DFT results

- ordered Ge$_{0.75}$Si$_{0.25}$O$_{2}$ in P2, +4.5% uniaxial strain along [100]: DFT (PBE) lowest optical phonon at the zone centre (negative if imaginary) 180.7 cm⁻¹, mean electronic relative permittivity 4.481, long-wavelength refractive index (mean over directions) 2.117
- BeMg$_{2}$PAs in P3m1: DFT (PBE) lowest optical phonon at the zone centre (negative if imaginary) 113.1 cm⁻¹
- AlGaYN$_{3}$ in P3m1: DFT (PBE) theoretical band gap 1.04 eV
- NbNaSe$_{2}$ in P6$_{3}$/mmc: PET-OMAD-S (machine-learned potential) volume 20.0 Å³/atom [expt.: volume 20.10 Å³/atom (diffraction)]
- Ta$_{6}$Ti in R$\bar{3}$, +2.25% biaxial strain in the (0001) plane: PET-OMat-S (machine-learned potential) volume 18.4 Å³/atom
- Ti$_{2}$BiNaO$_{6}$ in P4mm: DFT (r2SCAN) (remark: doubtful: it relaxed to a cell whose proportions differ from the given one's by over 8%) theoretical band gap 2.87 eV [expt.: Bi0.5Na0.5TiO3 (rhombohedral perovskite, R3c): band gap 3.07 eV (powder, UV-vis absorption)]
- PtHfSe$_{4}$, freestanding sheet: SCAN formation energy -0.89 eV/atom
- Co$_{4}$GePt in P$\bar{6}$m2: optB86b-vdW (remark: doubtful: it includes the strain energy of another functional's geometry) formation energy 0.03 eV/atom